| compound | space group | system | theory | remark | result | experiment |
|---|---|---|---|---|---|---|
| FeRh2Al3 | P4/mmm | (101) surface, 8.3 Å film | v2-sregTM | - | density of states within about 0.2 eV of the Fermi energy 0.405 states/eV per atom; spin polarisation near the Fermi level -26.15 %; maximum site-projected spin moment 1.819 Bohr magnetons | - |
| triclinic AgCuMg₂K₂Se₄ | P1̄, No. 2 | - | DFT-PBEsol | - | compression modulus 19 GPa | - |
| tetragonal GaZn₂LiSe₄ | I4̄2m, No. 121 | neutral selenium vacancy (V_Se), 40-atom supercell, elemental reference states | DFT-r2SCAN | - | energy of formation 3.3 eV | - |
| tetragonal Pd₅ScTe | P4/mmm, No. 123 | bromine incorporated on the tellurium sublattice (Br_Te), substitution level 1/4 | r2SCAN+rVV10+SOC | - | density of states within about 0.4 eV of the Fermi energy 0.383 states/eV per atom | - |
| orthorhombic CuV₃ | Cmmm, No. 65 | (0 1 0) facet, 5.8 Å thick layer | PET-MAD-S 1.6 (machine-learned potential) | - | surface energy 2.5 J m-2 | - |
| tetragonal Ca₅Se₄Te | I4/m, No. 87 | (0 0 1) facet, 9.0 Å thick layer | PBEsol+D3 | - | computed band gap 2.3 eV | - |
| rhombohedral AlPd₂Sr | R3̄m, No. 166 | lanthanum incorporated on the strontium sublattice (La_Sr), substitution level 1/8 | DFT-HSE06 | doubtful: it includes the strain energy of another functional's geometry | ΔE_sub -0.4 eV | - |
| WLi₂O₄-IV | C2/c, No. 15 | - | DFT-r2SCAN | - | atomic volume 10 Å³/atom | volume 10.36 Å³/atom (diffraction) |
| D019 SnNi₃ | - | tantalum incorporated on the nickel sublattice (Ta_Ni), substitution level 1/18 | DFT-r2SCAN | - | ΔE_sub 0.3 eV | - |
| monoclinic Cu₃Ca₂SrO₆ | C2/m, No. 12 | - | DFT-r2SCAN | - | computed band gap 0.0 eV | - |
| monoclinic Al₄GaSc₃N₈ | Cm, No. 8 | strontium incorporated on the scandium sublattice (Sr_Sc) (site 1 of 3), substitution level 1/6 | DFT-HSE06 | - | unit-cell parameter a 21.39 angstrom; cell parameter along the b axis 3.283 angstrom; length of lattice vector c 5.758 angstrom; avg. dopant–NN distance (4 neighbors) 2.335 angstrom; ΔV_atom/V_atom 2.720 % | - |
| monoclinic Mo₃WS₇Te | Pm, No. 6 | niobium incorporated on the molybdenum sublattice (Nb_Mo) (site 2 of 3), substitution level 1/12 | HSE06+D3(BJ) | doubtful: it includes the strain energy of another functional's geometry | ΔE_sub -0.5 eV | - |
| monoclinic AlIn₅N₃As₃ | Cm, No. 8 | selenium incorporated on the arsenic sublattice (Se_As) (site 2 of 3), substitution level 1/9 | DFT-PBEsol | - | ΔE_sub -0.7 eV | - |
| monoclinic Nb₂PdSe₆ | C2/m, No. 12 | - | r2SCAN+D3(BJ) | - | density of states within about 0.4 eV of the Fermi energy 0.186 states/eV per atom | - |
| PuIr2 | Fd-3m | neutral Ir-on-Pu antisite, 24-atom cell | BEEF-vdW | - | density of states within about 0.4 eV of the Fermi energy 1.957 states/eV per atom; spin polarisation near the Fermi level 69.57 %; net spin magnetization integrated over the cell 31.43 Bohr magnetons; maximum site-projected spin moment 5.039 Bohr magnetons | - |
| ferropseudobrookite (Ti₂FeO₅) | - | (0 0 1) facet, 5.0 Å thick layer | DFT-PBEsol | - | net spin moment 0.5 μB/atom | - |